{"compound": "alpha-ZnP2", "space_group": "P43212, No. 96", "system": "under uniaxial strain of -2.25% in the [001] direction, other dimensions fixed", "method": "r²SCAN+D3(BJ)", "calculated band gap [eV]": 1.54, "experiment": "unstrained ZnP2 (P41212): band gap 2.21 eV (optical spectra)"}
{"compound": "ZnGa2GeO6", "space_group": "P-3m1, No. 164", "method": "r²SCAN+D3(BJ)-ATM", "remark": "doubtful: the gap is so narrow that the bands may be crossed or inverted", "calculated band gap [eV]": 0.13}
{"compound": "BaCaMo4O8", "space_group": "Amm2, No. 38", "system": "+2.4% uniaxial strain parallel to [001]", "method": "GGA-PBEsol", "calculated band gap [eV]": 0.00}
{"compound": "SrTlGaP2", "space_group": "C2/m, No. 12", "method": "r²SCAN50+SOC", "remark": "doubtful", "calculated band gap [eV]": 2.24}
{"compound": "L12 MnPt3", "space_group": "Pm-3m, No. 221", "method": "optB86b-vdW", "calculated band gap [eV]": 0.00}
{"compound": "TaNbMo2", "space_group": "P4/mmm", "method": "HSE", "calculated band gap [eV]": 0.00}
{"compound": "chalcopyrite ZnSiP2", "space_group": "I-42d", "system": "+1.5% biaxial strain in the (001) plane, other dimensions held", "method": "HSE", "calculated band gap [eV]": 1.97, "experiment": "unstrained ZnSiP2 (chalcopyrite, I-42d): band gap 2.05 eV (single crystal, 298 K, approximate value)"}
{"compound": "Sr2K3TlO4", "space_group": "Cm, No. 8", "method": "evGW0@r²SCAN", "calculated band gap [eV]": 2.67}
{"compound": "TiSi2C3", "space_group": "P3m1, No. 156", "method": "M06-2X", "calculated band gap [eV]": 3.72}
{"compound": "AlB4N5", "space_group": "I-4m2", "system": "at 10 GPa", "method": "r²SCAN50", "calculated band gap [eV]": 7.65}
{"compound": "ordered Cd0.25Zn0.75S", "space_group": "Amm2, No. 38", "method": "GGA-PBEsol", "calculated band gap [eV]": 1.60, "experiment": "Cd0.25Zn0.75S (alloy, P63mc): band gap 3.2 eV (film, optical absorption)"}
{"compound": "AuIn5S4Se4", "space_group": "P-42m, No. 111", "system": "at the lattice parameters of AgIn5S4Se4", "method": "DD-r²SCANH", "calculated band gap [eV]": 1.11}
{"compound": "ZrMo2S8", "space_group": "P-3m1", "method": "SCAN0", "calculated band gap [eV]": 1.86}
{"compound": "Ca2YCu3", "space_group": "P4/mmm", "method": "HSE", "calculated band gap [eV]": 0.00}
{"compound": "CsRbLi2I4", "space_group": "Imm2, No. 44", "system": "+2% biaxial strain parallel to (100), zero out-of-plane strain", "method": "DSH", "calculated band gap [eV]": 6.34}
{"compound": "Rb2MnCl5Br", "space_group": "I4mm, No. 107", "method": "r²SCAN+rVV10", "calculated band gap [eV]": 0.89}
{"compound": "LiCuAl2O4", "space_group": "R-3m", "system": "1 + 1 superlattice", "method": "HSE", "calculated band gap [eV]": 3.30}
{"compound": "RbKNaAs", "space_group": "F-43m, No. 216", "method": "PBE0", "calculated band gap [eV]": 1.79}
{"compound": "TeS", "space_group": "P1, No. 1", "system": "-3% biaxial strain parallel to (001), zero out-of-plane strain", "method": "r²SCAN", "remark": "doubtful: it relaxed to a cell whose proportions differ from the given one's by over 8%", "calculated band gap [eV]": 1.08}
{"compound": "B7N6Sb", "space_group": "R3m, No. 160", "method": "r²SCAN", "calculated band gap [eV]": 0.00}
{"compound": "PdMn7", "space_group": "Fm-3m, No. 225", "system": "(001) in-plane biaxial strain of -3%", "method": "HISS", "calculated band gap [eV]": 0.00}
{"compound": "AgCu2Sn", "space_group": "I-4m2", "system": "on the lattice of AgCu2Al", "method": "GGA-PBEsol", "calculated band gap [eV]": 0.00}
{"compound": "KTaAs2", "space_group": "I-42d", "method": "evGW@r²SCAN", "calculated band gap [eV]": 1.17}
{"compound": "In4N3Sb", "space_group": "Pm, No. 6", "method": "GAM", "calculated band gap [eV]": 0.00}
{"compound": "w-AlN", "system": "strained +1.5% in shear between [1-100] and [11-20]", "method": "r²SCANh", "calculated band gap [eV]": 5.64, "experiment": "unstrained AlN (P63mc): band gap 6.28 eV"}
{"compound": "ZrGaAl2", "space_group": "I4/mmm, No. 139", "system": "under 5 GPa", "method": "HSE", "calculated band gap [eV]": 0.00}
{"compound": "IrNiSb", "space_group": "P4/nmm, No. 129", "method": "GGA-PBEsol", "calculated band gap [eV]": 0.00}
{"compound": "fcc Cu", "system": "+1.5% biaxial strain parallel to (110), zero out-of-plane strain", "method": "HSE", "calculated band gap [eV]": 0.00, "experiment": "unstrained Cu (Fm-3m): band gap 0 eV (a metal, no gap)"}
{"compound": "Cd3ZnS3Te", "space_group": "P3m1, No. 156", "system": "(0001) in-plane biaxial strain of -3%", "method": "HSE", "calculated band gap [eV]": 0.38}
{"compound": "Cd2Zn3S4Se", "space_group": "Imm2, No. 44", "method": "DD-RSH-CAM", "calculated band gap [eV]": 2.83}
{"compound": "NaPN2", "space_group": "I-42d, No. 122", "system": "at the lattice parameters of CuPN2", "method": "M06", "calculated band gap [eV]": 6.84}
{"compound": "In5AlP4Sb2", "space_group": "P3m1, No. 156", "method": "HSE", "calculated band gap [eV]": 0.00}